Crystal; Space group; Theory; Remark; Result; experiment
rhombohedral BiF6K; R-3; HSE06; -; "calculated minimum vertical gap between the valence and conduction bands 5.48 eV; mass density 4.42 g/cc; energy relative to competing phases 12 meV atom⁻¹"; -
tetragonal GaY; I4_1/amd; r2SCAN; -; "mass density 5.53 g/cc; energy relative to competing phases 5 meV atom⁻¹; energy of cohesion 4.24 eV/atom; DOS at the Fermi level 0.51 per eV per atom"; -
GdInF6; P21/m; r2SCAN; -; B_0 84 GPa; -
B2 ScCu; Pm-3m; PBE; -; "mass density 5.21 g/cc; energy relative to competing phases -48 meV atom⁻¹; energy of cohesion 4.11 eV/atom; DOS at the Fermi level 0.66 per eV per atom"; -
Li2Mn2OTe2; P21/m; r2SCAN; -; net spin moment 0.0 μ_B/atom; -
half-Heusler AsLiMn; -; r2SCAN; -; formation energy per atom -0.7 eV/atom; -
monoclinic Au2P3; C2/m; r2SCAN; -; net spin moment 0.0 μ_B/atom; -
NbReO6; P-1; r2SCAN+rVV10; -; net spin moment 0.0 μ_B/atom; -
monoclinic CaO6Re2Sr; P2_1/m; r2SCAN; -; "mass density 8.16 g/cc; energy of cohesion 5.90 eV/atom"; -
AcBr3; P63/m; r2SCAN+rVV10; -; B_0 30 GPa; -
CsEuF3; Pm-3m; r2SCAN+U, with Eu²⁺ and U = 5 eV; -; energy gap E_g including the 4f states at the r2SCAN+U level 2.05 eV; -
orthorhombic FeMgO2; Cmc2_1; r2SCAN+U; -; volume 10 A^3/atom; -
MnGa2Se4; I-4; r2SCAN; -; "maximum local magnetic moment 4.30 μ_B; saturation magnetization 0.00 T; min(E_non-FM) − E_FM -8 meV per magnetic atom"; ordered moment 4.8 μB (for Mn, neutron powder diffraction at 4.2 and 3 K)
monoclinic CaMnO2; P2_1/m; r2SCAN+U; -; net spin moment 0.0 μ_B/atom; -
CaFeO3; Pnma; r2SCAN+rVV10; -; volume 10 A^3/atom; -
tetragonal CoGa8Y2; P4/mmm; r2SCAN; -; B_0 86 GPa; -
cubic AlAuZr; F-43m; HISS; -; "HISS-predicted energy gap 1.06 eV; calculated excess of the smallest direct bandgap over the fundamental bandgap at the HISS level 0.00 eV"; -
Pd4As2Se7; P1; HSE06; -; calculated minimum vertical gap between the valence and conduction bands 1.67 eV; -
tetragonal F6MnPd; I4/m; r2SCAN+U; -; formation energy per atom -2.1 eV/atom; -
K2NaBP2; C2/m; HSE06; -; calculated minimum vertical gap between the valence and conduction bands 2.69 eV; -
rhombohedral KPt2Sc; R-3m; r2SCAN; -; volume 26 A^3/atom; -
orthorhombic Ag2Cl5IRe; Imma; r2SCAN+rVV10; -; "mass density 4.81 g/cc; energy relative to competing phases 73 meV atom⁻¹; energy of cohesion 3.14 eV/atom"; -
cubic GeHf; Fm-3m; PBE; -; net spin moment 0.0 μ_B/atom; -
tetragonal B2MnO4; I4_122; r2SCAN+U+rVV10; -; "maximum local magnetic moment 4.39 μ_B; saturation magnetization 0.00 T; min(E_non-FM) − E_FM -4 meV per magnetic atom"; -
tetragonal La4N5Np; I4/mmm; r2SCAN; the magnetic order is undecided; net spin moment 0.3 μ_B/atom; -
tetragonal Pd4SSe3; P4_2/nmc; r2SCAN; -; volume 21 A^3/atom; -
monoclinic FeO5PbV; C2/c; r2SCAN+U; -; net spin moment 0.0 μ_B/atom; -
trigonal Al7Na3P8; P3m1; r2SCAN+rVV10; -; net spin moment 0.0 μ_B/atom; -
tetragonal Ga3NbSc2Zr2; I4/m; PBE; -; net spin moment 0.0 μ_B/atom; -
monoclinic AuFeI6K2; P2_1/c; r2SCAN+rVV10; -; volume 36 A^3/atom; -
half-Heusler BiGdNi; -; r2SCAN; -; "mass density 10.32 g/cc; energy of cohesion 4.37 eV/atom"; -
beta-Ga2Se3; Cc; PBE; -; volume 26 A^3/atom; volume 24.56 Å³/atom (diffraction)